Computed values

Formula & Space group & Case & Functional & Remark & Result & experimental value \\
\hline
Na$_{4}$SiGeO$_{6}$ & Cm & P = 6 GPa & PBE & - & V/N 12.8 Å³ per atom & - \\
Ni$_{5}$Co$_{6}$Mn & P3m1 & - & PET-OMat-S (machine-learned potential) & - & ΔH$_{f}$ 0.00 eV per atom & - \\
Sn$_{2}$PdAu & P3m1 & - & PET-OMat-S (machine-learned potential) & - & compression modulus 79 GPa & - \\
indium monotelluride & P6$_{3}$/mmc & - & PET-OMAD-S+D3(BJ) (machine-learned potential) & - & compression modulus 29 GPa & InTe (I4/mcm): bulk modulus 28.7 GPa (high-pressure diffraction) \\
Al$_{2}$InP$_{2}$As & P3m1 & - & LDA & - & ΔH$_{f}$ -0.43 eV per atom & - \\
hcp rubidium & - & - & PBEsol & - & density of electronic states g(E) within roughly 0.2 eV on either side of the Fermi level 0.895 states/eV per atom; G$_{VRH}$ 1.09 GPa; modulus of elasticity (Hill average) 2.92 GPa; single-crystal elastic constant C11 4.74 GPa; single-crystal elastic constant C12 2.84 GPa; single-crystal elastic constant C13 1.50 GPa & Rb (bcc, Im-3m): shear modulus 0.91 GPa (298 K, annealed), Young's modulus 2.35 GPa \\
NiIBr & - & 2D slab, +1% in-plane biaxial strain & PBEsol & doubtful & valence band maximum below the vacuum level 5.00 eV & - \\
TiZr$_{2}$HfS$_{8}$ & P$\bar{4}$m2 & - & HSE06 & - & computed bandgap 1.23 eV & - \\
Al$_{5}$CoW$_{2}$ & P4/mmm & under uniaxial strain of +1.5% in the [100] direction & PBE & - & density of electronic states g(E) within roughly 0.2 eV on either side of the Fermi level 0.415 states/eV per atom; spin polarisation of the electronic states near the Fermi level -54.52 %; maximum atom-resolved spin moment 1.309 Bohr magnetons & - \\
Fe$_{2}$ZnSe$_{4}$ & Fd$\bar{3}$m & opposite spins on successive (001) layers & PBEsol & - & density of electronic states g(E) within roughly 0.4 eV on either side of the Fermi level 0.911 states/eV per atom; spin polarisation of the electronic states near the Fermi level 0.41 %; maximum atom-resolved spin moment 1.279 Bohr magnetons & - \\
ZnPt$_{3}$O$_{6}$ & Cmmm & under uniaxial strain of +1.5% in the [100] direction & r²SCAN & - & electron effective mass 0.63 m0 & - \\
Co$_{4}$Rh & R$\bar{3}$m & - & PBEsol & doubtful & density of electronic states g(E) within roughly 0.2 eV on either side of the Fermi level 1.169 states/eV per atom; spin polarisation of the electronic states near the Fermi level -51.27 % & - \\